Computed values

zinc telluride (No. 186), [0001] axis strained uniaxially by +1%; PET-MAD-S 1.6 (machine-learned potential); volume per atom 28.7 A^3/atom; vs observed: unstrained ZnTe (F-43m): volume 28.22 Å³/atom (diffraction)
Ga₃P₂As (No. 119); MACE-MPA-0 (machine-learned potential); volume per atom 21.8 A^3/atom
InScGa₂N₄ (No. 10); DFT (LDA); volume per atom 10.5 A^3/atom
ordered AlP₀.₂As₀.₈ (No. 8); DFT-PBEsol; volume per atom 22.4 A^3/atom
MoWS₃Te (No. 156), (0001) plane strained biaxially by +1%; PBE+D3(BJ); volume per atom 19.2 A^3/atom
InB2N3 (Cm); PBE+D3(BJ); volume per atom 10.7 A^3/atom
ceria (CeO₂); DFT-r2SCAN; volume per atom 13.4 A^3/atom; vs observed: volume 13.18 Å³/atom (298 K, diffraction)
Al₂GaN₃ (No. 63); DFT-PBE; volume per atom 10.5 A^3/atom
GeSi2P4 (P21/m), +1.2% biaxial strain in the (100) plane; DFT-PBEsol; volume per atom 22.2 A^3/atom
IrLaSi₃ (No. 107); DFT-PBEsol; volume per atom 18.0 A^3/atom; vs observed: volume 17.99 Å³/atom (diffraction)
MoW₃Ta₂N₆ (No. 38), [010] axis strained uniaxially by +3%; DFT-PBE; volume per atom 10.7 A^3/atom
PtCoGeSi (No. 6), (001) plane strained biaxially by +1.5%; DFT-PBE; volume per atom 14.6 A^3/atom
OsMoTa₂ (No. 225); SevenNet-l3i5 (machine-learned potential); volume per atom 16.5 A^3/atom
Sc₂CdO₄ (No. 82), at a pressure of 4 GPa; PET-OMat-S+D3(BJ) (machine-learned potential); volume per atom 16.1 A^3/atom
MgGe₂ZrO₅ (No. 156); rVV10; volume per atom 15.4 A^3/atom
Ga2PCl (Pmn21); rev-vdW-DF2; volume per atom 22.8 A^3/atom
Ge3Si (P63mc), -2.4% biaxial strain in the (0001) plane; DFT-PBEsol; volume per atom 21.3 A^3/atom
Cu₂SrSb₂ (No. 129), (001) plane strained biaxially by -1%; rev-vdW-DF2; volume per atom 23.1 A^3/atom
Cs2AuSbCl6 (P4/mmm); DFT-PBEsol; volume per atom 30.2 A^3/atom
WS3 (P6/mmm); PET-MAD-S 1.6 (machine-learned potential); volume per atom 27.1 A^3/atom
ordered Zr₀.₂₅Ti₀.₇₅O₂ (No. 21), (010) plane strained biaxially by +2.4%; DFT-r2SCAN; volume per atom 12.3 A^3/atom
RuHfSr₂O₆ (No. 123); SevenNet-l3i5 (machine-learned potential); volume per atom 13.3 A^3/atom
AgGeF6 (P-1); SevenNet-l3i5 (machine-learned potential); volume per atom 14.3 A^3/atom
PdFe₃N (No. 221); revTPSS; volume per atom 11.2 A^3/atom